Within GGA-PBEsol, the (112̄0) surface of PbSnO₂ (#160) (film 5.7 angstroms in thickness) is found to have an IP of 4.38 eV.
Within MACE-MPA-0 (machine-learned potential), Te_As in Ga₂AsBi (#160) (site fraction 1/13) is found to have a substitutional energy of 0.01 eV.
Within MACE-MPA-0 (machine-learned potential), ordered Mg₀.₅Cd₀.₂₅Zn₀.₂₅O (#12) is found to have a B_0 of 142 GPa.
LuCoGa₅ (#123) was studied in GGA-PBE, where its cell parameter a equals 4.190 angstrom and its cell parameter along the c axis equals 6.756 angstrom. Experimentally, it has a = 4.184, c = 6.718 Å (HoCoGa5-type tetragonal, single crystal).
Within revPBE, CaAu₂O₄ (#88) is found to have a ΔH_f of -0.96 eV atom⁻¹.
V_Ge (q = 0) (site 6 of 11) in Ge₁₁C (#156) (periodic cell with 36 atoms) was studied in GGA-PBE, where its DOS within ~0.4 eV of E_F equals 0.240 states/eV per atom.
ordered Sn₀.₅Ge₀.₅O₂ (#119) was studied in WC, where its effective mass of electrons equals 0.22 m_e.
A film, in (0001) orientation, of lutetium sesquioxide (Lu₂O₃) (thickness ≈ 12 Å, Se substituted for the outermost O) was studied in LAK, where its IP equals 6.29 eV.
B_Si (site 2 of 4) in ordered Sn₀.₂Si₀.₈C (#160) (site fraction 1/12) was studied in GGA-PBE, where its cell parameter a equals 3.163 angstrom, its cell parameter along the c axis equals 39.26 angstrom, its average distance from the impurity site to the 4 nearest atoms equals 1.792 angstrom and its change in cell volume per atom equals -2.288 %.
A sheet of ZrSnSe4 (P2/m) (3 layers) was studied in PBE+D3(BJ), where its DOS within ~0.2 eV of E_F equals 0.248 states/eV per atom.
A film, in (100) orientation, of Cu₃In₂AlO₆ (with a thickness of about 14 Å, orientation given in the ordered crystal's own axes) was studied in r²SCAN, where its electron affinity equals 5.45 eV.
Within r²SCAN, Ta2WNbMo2C3N3 (Cm) is found to have a D_calc of 12.00 g/cm³, an average nearest-neighbor distance of 2.175 angstrom, a cell parameter a of 5.109 angstrom, a lattice parameter b of 8.867 angstrom, a cell parameter along the c axis of 5.550 angstrom and a lattice parameter β (conventional cell) of 90.00 °.
Within GGA-PBEsol, the (001) surface of rock-salt InN (Fm-3m) (16.3 Å film) is found to have an electron work function of 4.32 eV.
Within r²SCAN, HfTa₄NbN₆ (#8) (remark: doubtful: it includes the strain energy of another functional's geometry) is found to have an enthalpy of mixing ΔH_mix from the C2/m end members HfNb₅N₆ and HfTa₅N₆ of -11.69 meV atom⁻¹.
Within r²SCAN, the (112̄0) surface of ordered In₀.₈Ga₀.₂P (#160) (film 4.2 angstroms in thickness) (remark: doubtful: it includes the strain energy of another functional's geometry) is found to have a surface energy of 0.57 J/m².
P substituting for Se (next to 3 Ga) in InGaSe2 (P63mc) (under -1.5% of biaxial strain in the (0001) plane, 6.25% P) was studied in PBE+D3 (remark: doubtful: the moment doesn't fit the electron count, so bands are partly filled on this k-mesh), where its net magnetic moment of the simulation cell (spin only) equals 0.556 Bohr magnetons and its highest spin moment of any atom equals 0.132 Bohr magnetons.